## HfScAu8Zn2 (P-1), 1.5 GPa
PBEsol results
remark: without LO-TO splitting
highest zone-center phonon frequency: 240 cm-1

## KLi2VO4 (I-42m)
r2SCAN results
calculated smallest direct gap: 4.213 eV

## SnS2 (R-3m), +3% axial strain in the [1-100] direction
r2SCAN+D3(BJ) results
lattice constant a: 3.736 Å
lattice constant c: 53.10 Å
density: 4.336 g/cm³
mean distance to the nearest neighbour: 2.565 Å
shortest distance from S to its first shell of neighbours: 2.565 Å
longest distance from S to its first shell of neighbours: 2.614 Å
measured: unstrained SnS2 (P-3m1): density = 4.49 g/cm³; unstrained SnS2 (rhombohedral R-3m): a = 3.64, c = 53 Å

## Al2PSb (Cm)
PET-OMAD-S (machine-learned potential) results
remark: without LO-TO splitting
highest zone-center phonon frequency: 415 cm-1

## Ga2Al4P5As (P3m1)
mTASK results
calculated band gap: 2.48 eV

## Mg2SiO4 (Fd-3m)
r2SCAN+D4 results
volume: 9.3 Å³/atom
measured: volume = 9.36 Å³/atom (diffraction)

## YGaAl3N5 (Imm2), on the lattice of InGaAl3N5
r2SCAN results
static dielectric constant: 9.8

## RuPt (P4/mmm)
WC results
remark: doubtful: it includes the strain energy of another functional's geometry
energy of mixing from Pt and Ru in the Fm-3m structure: 15.49 meV/atom